Computed values

compound  symmetry  case  functional  result  measured
GeSi7  I-42m  -1% biaxial strain in the (001) plane  SevenNet-0 (machine-learned potential)  energy relative to the unstrained cell 1.917 meV/atom; mean in-plane stress, positive in tension -1.468 GPa  -
tetragonal bismuthyl chloride  -  -1% [001] uniaxial strain  MACE-MPA-0+D3(BJ) (machine-learned potential)  volume 18.5 Å³/atom  unstrained BiOCl (P4/nmm): volume 18.52 Å³/atom (diffraction)
lithium chloride  I4/mmm  -  vdW-DF  volume 22.0 Å³/atom  LiCl (Fm-3m): volume 17.00 Å³/atom (diffraction)
TaSi2CGe2  P3m1  -  DFT-r2SCAN  density of states within about 0.2 eV of the Fermi level 0.306 states/eV per atom  -